{"compound": "HfSn3O8", "space_group": "C222", "method": "HSE", "calculated direct band gap [eV]": 4.280}
{"compound": "CsCl-type LuPd", "method": "r²SCAN", "electronic density of states near the Fermi level (within about 0.2 eV) [states/eV per atom]": 0.512, "⟨vF⟩ [10⁵ m/s]": 8.526}
{"compound": "Ga5As4Sb", "space_group": "No. 160", "method": "HSEsol", "calculated band gap Eg [eV]": 0.34}
{"compound": "rhombohedral LaAlO3", "method": "HSE", "calculated band gap Eg [eV]": 5.33, "lab value": "band gap 5.6 eV (single crystal, optical measurement)"}